DFT results

compound & symmetry & observed & theory & result \\
\hline
cubic SrF2 & Fm-3m & - & r2SCAN & calculated minimum direct band gap 7.71 eV \\
lithium barium phosphide (LiBaP) & #187 & - & r2SCAN+rVV10 & static dielectric constant 20.6 \\
Hf2V3Os intermetallic & #194 & - & r2SCAN, from the optical spectrum & ω_p,intra 2.71 eV \\
B-V2O5 & C2/c & V2O5 (layered bulk V2O5, Pmmn): optical gap 2.35 eV (optical measurement from earlier literature) & r2SCAN & calculated energy gap 1.64 eV \\